Simulation summary

PET-OMAD-S (machine-learned potential) predicts that Cd2SSe [P-4m2, #115] has an average volume per atom of 26.4 Å^3/atom.

GFN1-xTB (tight binding) predicts that WSSe [P-6m2] (+3% biaxial strain in the (0001) plane) has an average volume per atom of 18.8 Å^3/atom.

PET-OMat-S (machine-learned potential) predicts that Ga4AlP5 [Imm2, #44] has an average volume per atom of 20.9 Å^3/atom.

PET-MAD-S 1.6 (machine-learned potential) predicts that Nb3CN2 [P-3m1, #164] (-1.2% biaxial strain parallel to (0001)) has an average volume per atom of 11.0 Å^3/atom.

PET-OMAD-S (machine-learned potential) predicts that wurtzite AlAs [P63mc] has an average volume per atom of 22.9 Å^3/atom. Experimentally, AlAs (F-43m) has a volume of 22.67 Å³/atom (diffraction).

LDA predicts that TiCoSi [Pnma] (+1.5% uniaxial strain along [010]) has an average volume per atom of 12.4 Å^3/atom.

PBEsol gives HfZrSn2Se8 [C2, #5] (-2% biaxial strain parallel to (010)) an average volume per atom of 29.6 Å^3/atom.

MACE-MPA-0 (machine-learned potential) predicts that Cd2ZrHfO6 [P4/mmm, #123] has an average volume per atom of 14.0 Å^3/atom.

PBEsol gives Sr2NbRuO6 [C2/m] an average volume per atom of 12.3 Å^3/atom.

PBEsol gives SnSiO4 [P21, #4] an average volume per atom of 18.0 Å^3/atom.

SevenNet-0 (machine-learned potential) predicts that Sr2TiRuO6 [I4/m, #87] (-1% biaxial strain parallel to (110)) has an average volume per atom of 12.2 Å^3/atom.

optB88-vdW predicts that zinc blende niobium nitride has an average volume per atom of 13.7 Å^3/atom. As measured, NbN (Fm-3m) has a volume of 10.47 Å³/atom (diffraction).

rev-vdW-DF2 predicts that MgGe3O4 [P4mm, #99] has an average volume per atom of 15.1 Å^3/atom.

LDA gives WC-type molybdenum monocarbide an average volume per atom of 10.1 Å^3/atom.

PBEsol gives PdNi [R-3m, #166] an average volume per atom of 12.7 Å^3/atom.

PBEsol gives Zr2Si (dizirconium silicide) [I4/mcm, #140] an average volume per atom of 18.9 Å^3/atom. As measured, it has a volume of 19.29 Å³/atom (diffraction).

PBE predicts that SnPb3S4 [Cmmm, #65] has an average volume per atom of 26.6 Å^3/atom.

rigid-ion Morse (force field) gives MgZnSiGeO6 [R3, #146] (+3% biaxial strain parallel to (0001)) an average volume per atom of 9.9 Å^3/atom.

BLYP predicts that Ru4HfTiSi4 [P4/mmm] has an average volume per atom of 16.2 Å^3/atom.

revPBE predicts that FeMnF4 [Cmmm, #65] has an average volume per atom of 13.5 Å^3/atom.

PET-OMat-S+D3(BJ) (machine-learned potential) gives LuScAlN3 [Imm2, #44] an average volume per atom of 11.0 Å^3/atom.

PBE+D3(BJ) predicts that HfZrSi2O8 [Amm2, #38] (at a pressure of 1.5 GPa) has an average volume per atom of 10.8 Å^3/atom.

PBE predicts that fcc iridium [Fm-3m, #225] has an average volume per atom of 14.4 Å^3/atom. Measurements on it find a volume of 14.15 Å³/atom (diffraction).

PBEsol predicts that Pd4SiGe3 [Pm, #6] has an average volume per atom of 15.5 Å^3/atom.

GFN1-xTB (tight binding) predicts that B2NP [Ima2, #46] has an average volume per atom of 8.9 Å^3/atom.

PBE predicts that ScBAs2 [Cm] (+3% biaxial strain in the (001) plane) has an average volume per atom of 18.3 Å^3/atom.

WC gives HfWO5 [Pmma, #51] an average volume per atom of 12.5 Å^3/atom.

r²SCAN gives Ti2CGa MAX phase an average volume per atom of 13.6 Å^3/atom.

MACE-MPA-0 (machine-learned potential) gives Pd4GeSi [P-6, #174] an average volume per atom of 14.9 Å^3/atom.

PBEsol gives Pb2Ge5C [P3m1, #156] an average volume per atom of 23.9 Å^3/atom.

r²SCAN predicts that Ni3Cu3Sn2 [Pm, #6] has an average volume per atom of 13.2 Å^3/atom.

MACE-MPA-0 (machine-learned potential) predicts that La2ScAlO6 [P4/mmm, #123] has an average volume per atom of 12.3 Å^3/atom.